Cs2TiI6 (Fm-3m): calculated and measured properties

Band gap
- calculated, N12: 0.84 eV
- calculated, DD-RSH-CAM: 2.90 eV
- calculated, r2SCAN+D3(BJ)-ATM: 1.06 eV
- calculated, PBE: 0.89 eV
- calculated, HSE06: 1.79 eV
- calculated, LDA (VWN): 0.80 eV
- calculated, an optimally tuned hybrid with spin-orbit coupling: 2.63 eV
- calculated, r2SCAN+rVV10: 1.02 eV
- calculated, mBJ: 1.54 eV
- calculated, PBEsol: 0.74 eV
- calculated, optB88-vdW: 0.82 eV
- calculated, HSEsol: 1.78 eV
- calculated, r2SCAN: 1.09 eV
- calculated, HSE06 with spin-orbit coupling: 1.71 eV
- experiment: 1.02 eV (optical gap, powder, indirect optical onset)

Lattice constant a
- calculated, HSE06: 11.74 Å
- calculated, r2SCAN: 11.64 Å
- experiment: 11.5 Å